Simulation summary

At the r2SCAN level, simple cubic elemental bismuth shows a mean atomic volume of 34.5 Å³/atom. As measured, Bi (R-3m) has a volume of 35.38 Å³/atom (diffraction). At the PBEsol level, fluorite-type cobalt disilicide (+0.8% (001) biaxial strain) shows a mean atomic volume of 12.6 Å³/atom. In experiments on unstrained CoSi2 (Fm-3m), the volume is 12.87 Å³/atom (diffraction). At the PBE level, N₂NbRu (space group P3m1, trigonal) (pressurized to 9 GPa) shows a mean atomic volume of 12.1 Å³/atom. According to PET-OMat-S (machine-learned potential), ZrNb2 (space group I4/mmm) has a mean atomic volume of 19.9 Å³/atom. According to GFN1-xTB (tight binding), Al₂Ga₃InP₆ (space group Cm, monoclinic) (+1.6% (100) biaxial strain) has a mean atomic volume of 23.1 Å³/atom. According to PBE, Ta4V3C7 (space group R-3m) has a mean atomic volume of 10.3 Å³/atom. According to LDA, ordered Sn₀.₇₅Si₀.₂₅ (space group P-4m2, tetragonal) has a mean atomic volume of 29.8 Å³/atom. At the r2SCAN level, GeSi₂ (space group P-3m1, trigonal) (+3.6% (0001) biaxial strain) shows a mean atomic volume of 22.3 Å³/atom. According to PBE, Al2PSb (space group R3m) (+1% biaxial strain in the (0001) plane) has a mean atomic volume of 25.6 Å³/atom. At the PBE level, Fe₄Sb₈Tb (space group I4/mmm, tetragonal) shows a mean atomic volume of 22.2 Å³/atom. At the PBEsol level, cubic SrF2 (space group Fm-3m) (+2.4% biaxial strain in the (110) plane) shows a mean atomic volume of 16.4 Å³/atom. When unstrained SrF2 (Fm-3m) is measured, the volume is 15.54 Å³/atom (diffraction). According to r2SCAN, CaLa₂S₄ (calcium lanthanum sulphide) (space group I-42d, tetragonal) has a mean atomic volume of 23.6 Å³/atom. At the PBE level, AgCuZn₂ (space group P4/mmm, tetragonal) shows a mean atomic volume of 14.6 Å³/atom. At the BLYP level, Co₃Pd₃Si₂ (space group Pmmm, orthorhombic) shows a mean atomic volume of 13.5 Å³/atom. At the MACE-MPA-0 (machine-learned potential) level, AuNa₂NbO₄ (space group P-6m2, hexagonal) shows a mean atomic volume of 15.7 Å³/atom. At the PBE+D3(BJ) level, MoSe₃TeW (space group P3m1, trigonal) (-1.2% (0001) biaxial strain) shows a mean atomic volume of 20.5 Å³/atom.